DFT results

FeCu₄Se₄ [I4̄2m, tetragonal] | MACE-MPA-0 (machine-learned potential) | volume: 19.8 Å³ per atom
NbRh [P2/m] | PBEsol | volume: 15.4 Å³ per atom; vs observed: NbRh (P4/mmm): volume = 15.38 Å³/atom (diffraction)
MoRhP [Pnma, orthorhombic] | SevenNet-0 (machine-learned potential) | volume: 14.0 Å³ per atom
HfZr₃Se₁₂ [Cm, monoclinic] | HSE06+D3 | volume: 24.1 Å³ per atom